{"compound": "RuPtNi2Al4", "space_group": "P4mm", "system": "neutral Pt vacancy, 32-atom cell, from the pure elements", "method": "optB88-vdW", "remark": "doubtful: it includes the strain energy of another functional's geometry", "E_f [eV]": 1.42}
{"compound": "CoMn₃", "space_group": "P4/mmm", "system": "Ni substitutional on Co (NiCo), site fraction 1/8", "method": "r2SCAN", "remark": "doubtful: the cell may not be fully relaxed", "ΔE_sub [eV]": 0.25}
{"compound": "InPtTh", "space_group": "P-62m", "system": "neutral Th vacancy (VTh), 27-atom simulation cell", "method": "HSE06", "DOS near E_F (about ±0.4 eV) [states/eV per atom]": 0.462}
{"compound": "Cu₂PSe₄", "space_group": "I-42m", "system": "(101) slab, 14.5 Å thick film", "method": "PBEsol", "E_surf [J m-2]": 0.30}
{"compound": "Sr2IrNi3Sn4", "space_group": "P-4m2", "system": "Pd substituting for Ni (4-fold site), 1 in 12", "method": "SevenNet-0 (machine-learned potential)", "ΔE_sub [eV]": -0.73}
{"compound": "Ta₂SrK₂O₇", "space_group": "I4/mmm", "method": "HLE17", "calculated width of the largest electronic gap close to E_F [eV]": 2.241, "calculated energy gap between occupied and unoccupied states [eV]": 2.241, "measured": "optical gap = 3.8 eV (roughly, at an unstated temperature, by diffuse reflectance, on a powder)"}
{"compound": "Ga₂Hf₆N", "space_group": "Fm-3m", "method": "rMS-RPBEl", "calculated VBM–CBM gap [eV]": 0.00}
{"compound": "lutetium scandium oxide", "space_group": "P6₃/mmc", "system": "(11-20) slab, 5.3 Å thick film", "method": "TM", "conduction band minimum below the vacuum level [eV]": 2.27}
{"compound": "Al₃NiRh₂", "space_group": "P4/mmm", "system": "(101) slab, 11.2 Å thick film", "method": "r2SCAN", "E_surf [J m-2]": 2.52}
{"compound": "Ni₂ZrSi₂", "space_group": "I4/mmm", "system": "Co substitutional on Ni (CoNi), site fraction 1/10", "method": "r2SCAN", "DOS near E_F (about ±0.4 eV) [states/eV per atom]": 0.526, "near-E_F spin polarization [%]": -6.77, "total spin magnetic moment of the cell [μB]": 2.023, "maximum local spin moment [μB]": 1.134}
{"compound": "Ag₂Au", "space_group": "Fddd", "system": "Cd substitutional on Ag (CdAg) (next to 8 Ag and 4 Au), site fraction 1/16", "method": "PBEsol", "DOS near E_F (about ±0.4 eV) [states/eV per atom]": 0.282}
{"compound": "PtCo₂", "space_group": "I4/mmm", "system": "(110) slab, 5.6 Å thick film", "method": "r2SCAN", "DOS near E_F (about ±0.2 eV) [states/eV per atom]": 0.821, "near-E_F spin polarization [%]": -66.98, "maximum local spin moment [μB]": 2.177}
{"compound": "cadmium thiochromite", "space_group": "I4₁/amd", "system": "Sb substitutional on Cd (SbCd), site fraction 1/4", "method": "PBEsol", "ΔE_sub [eV]": 2.08}
{"compound": "PtBa₃O₄", "space_group": "I4/mmm", "system": "neutral Pt vacancy (VPt), relative to the pure elements, supercell of 32 atoms", "method": "LDA", "remark": "doubtful: it includes the strain energy of another functional's geometry", "E_f [eV]": 2.08}
{"compound": "TiAlN2", "space_group": "R-3m", "system": "(11-20) surface, 4.3 Å film", "method": "PBEsol", "vacuum work function [eV]": 3.73}
{"compound": "ScIn4N5", "space_group": "Cm", "method": "PET-OMAD-S (machine-learned potential)", "atomic volume [Å³ per atom]": 15.2}
{"compound": "LaPd2Ga", "space_group": "R-3m", "system": "(11-20) surface, 6.6 Å film", "method": "r²SCAN+SOC", "DOS near E_F (about ±0.2 eV) [states/eV per atom]": 0.571}
{"compound": "Pt₆MnMg₅", "space_group": "Immm", "method": "HSE06", "DOS near E_F (about ±0.4 eV) [states/eV per atom]": 0.189, "near-E_F spin polarization [%]": -4.20, "maximum local spin moment [μB]": 4.411}
{"compound": "In₂Au₃Sb", "space_group": "Cmcm", "system": "(010) slab, 7.4 Å thick film", "method": "HSE06", "remark": "doubtful: it includes the strain energy of another functional's geometry", "E_surf [J m-2]": 0.63}
{"compound": "Au₂Pt₇Sr₃", "space_group": "C2/m", "system": "neutral Pt on the Au site (PtAu), 36-atom simulation cell", "method": "HSE06", "DOS near E_F (about ±0.4 eV) [states/eV per atom]": 0.420}
{"compound": "AgC₄NH₃I", "space_group": "P-1", "system": "Ga substitutional on C (GaC) (site 3 of 4), site fraction 1/16", "method": "DSH", "remark": "doubtful", "calculated width of the largest electronic gap close to E_F [eV]": 2.612, "measured": "undoped AgC4NH3I (P-1): optical gap = 2.92 eV (powder, diffuse reflectance)"}
{"compound": "Zn₅PtLa₆", "space_group": "C2/m", "method": "r2SCAN", "lattice parameter a [Å]": 5.283, "lattice constant b [Å]": 15.87, "unit-cell parameter c [Å]": 7.460}
{"compound": "FeCoPt2O6", "space_group": "Cmmm", "method": "vdW-DF", "remark": "doubtful: it includes the strain energy of another functional's geometry", "ΔH_mix relative to CoPtO₃ (Cmmm) and FePtO₃ (Cmmm) [meV per atom]": -20.58}
{"compound": "Cu₂BeSiTe₄", "space_group": "I-42m", "method": "r²SCAN+D3(BJ)-ATM", "remark": "doubtful", "orientationally averaged electronic relative permittivity ε_r,∞": 10.68, "directionally averaged long-wavelength refractive index": 3.268}